Simulation summary

With LAK, we obtain for Hg3SbS4 [P-43m, no. 215] a calculated band gap of 0.00 eV. With PBEsol, we obtain for CaSiTeO6 [P-6c2, no. 188] (+4.5% [0001] uniaxial strain) an elastic strain energy of 10.43 meV/atom and a uniaxial normal stress (compression negative) of 6.068 GPa. With SevenNet-l3i5+D3(BJ) (machine-learned potential), we obtain for Xe [P63/mmc] (at 1.5 GPa) a cell volume per atom of 52.1 Å^3/atom. With PBEsol, we obtain for GaAl3N3As [R3m, no. 160] a formation energy per atom of -0.71 eV per atom. With PBEsol, we obtain for TiMoGeC3 [P3m1, no. 156] a cell volume per atom of 12.5 Å^3/atom. Calculations on intermetallic MoPt3 [Pmmn, no. 59] ((100) in-plane biaxial strain of +1.6%) with PBEsol yield a cell volume per atom of 15.2 Å^3/atom. Calculations on tin zirconium fluoride (Sn2ZrF8) [C2/m, no. 12] with DD-r2SCANH+SOC yield a calculated band gap of 6.64 eV. Calculations on intermetallic RhSn2 [Fm-3m, no. 225] with N12 yield a formation energy per atom of -0.49 eV per atom. With PET-OMat-S+D3(BJ) (machine-learned potential), we obtain for ordered Ga0.4Al0.6Bi [I-4m2, no. 119] a single-crystal elastic constant C44 of 27.57 GPa, a νH of 0.287, a polycrystalline P-wave velocity of 3.258 km s⁻¹, a polycrystalline shear wave velocity of 1.779 km s⁻¹ and an elastic-constant Debye temperature TD of 185.4 K. With r2SCAN, we obtain for AuAgIn3Sn [Pmm2] an electronic DOS in a window of about ±0.2 eV centered on the Fermi energy of 0.350 states/eV per atom. With HSE03, we obtain for Zr3FeRh2 [P4/mmm] (remark: doubtful) a lowest optical-branch frequency at the BZ center (negative for an imaginary mode) of 37.31 cm-1. With PBEsol, we obtain for yttrium titanium indium nitride (Y2TiInN) [P4/mmm, no. 123] (with the lattice vectors of Y2HfInN) a magnetization M of 0.20 μB/atom. With EAM (force field), we obtain for intermetallic MoPt5 [P-62m, no. 189] a lowest optical-branch frequency at the BZ center (negative for an imaginary mode) of 58.78 cm-1. With PBEsol, we obtain for strontium copper germanide (SrCuGe) [P63/mmc, no. 194] a resistivity ρ at 300 K of 29.9 uOhm cm. With rVV10, we obtain for LaIBr2 [Cmc21, no. 36] (+2% [100] uniaxial strain) a cell volume per atom of 34.9 Å^3/atom. With PBEsol, we obtain for ReIr5 [Cmmm] (-1.5% biaxial strain in the (001) plane) a calculated band gap of 0.00 eV. With PET-OMAD-S (machine-learned potential), we obtain for MgAg2GeS4 [P-42m, no. 111] a formation energy per atom of -0.53 eV per atom. Calculations on ordered InP0.6As0.4 [C2, no. 5] with AM05 yield a formation energy per atom of -0.21 eV per atom. With LDA, we obtain for SbF3 [Ama2, no. 40] a calculated band gap of 4.34 eV. Measurements on it find an optical gap of 4.3 eV (UV-vis-NIR absorption edge). With MACE-MPA-0 (machine-learned potential), we obtain for ordered Mg0.75Zn0.25Se [Cm, no. 8] a B0 of 48 GPa. With MN15-L, we obtain for RbMg4P2As [P4/mmm] (+2.4% uniaxial strain along [100]) a calculated direct band gap of 1.713 eV. Calculations on SrGaPO [P3m1] with PBEsol yield an electron band mass of 0.30 m_0. With r2SCAN, we obtain for SrPbHgO2ICl [Cm, no. 8] an electron band mass of 1.19 m_0. With r2SCAN-L, we obtain for strontium zinc silver phosphide (Sr2ZnAgP2) [P-6m2, no. 187] a formation energy per atom of -0.73 eV per atom. Calculations on hafnium chromium nitride (HfCrN) [P4/nmm, no. 129] with OFR2 yield a formation energy per atom of -1.27 eV per atom. Calculations on Al2BNP2 [Cm, no. 8] (with the lattice vectors of Ga2BNP2) with r2SCAN yield a lowest optical-branch frequency at the BZ center (negative for an imaginary mode) of 193.4 cm-1. With LDA, we obtain for cadmium antimonide (CdSb2) [Pna21, no. 33] a direction-averaged hole mass mh (harmonic mean) of 0.295 m_0, a VRH shear modulus G of 17.65 GPa, an E_VRH of 46.44 GPa, a highest Γ-point phonon frequency of the simulation cell of 190.8 cm-1, a νH of 0.316 and a polycrystalline P-wave velocity of 3.375 km s⁻¹. Calculations on intermetallic MgScNi4 [F-43m, no. 216] with r2SCAN yield an electronic DOS in a window of about ±0.4 eV centered on the Fermi energy of 0.793 states/eV per atom. Calculations on intermetallic Ta2AuMg [P4/mmm, no. 123] (with the lattice vectors of Ta2AuAl) with r2SCAN yield a calculated band gap of 0.00 eV. Calculations on CaMnS2O8 [C2/m, no. 12] with r2SCAN yield a cell volume per atom of 12.9 Å^3/atom. With HSE06, we obtain for palladium cadmium arsenide (Pd5CdAs) [P4/mmm, no. 123] (with the lattice vectors of Pd5InAs) an electronic DOS in a window of about ±0.2 eV centered on the Fermi energy of 0.258 states/eV per atom. With r2SCAN, we obtain for Cd5ZnS5Te [Cm, no. 8] an average Cd-site bond length (first coordination sphere) of 2.759 Å.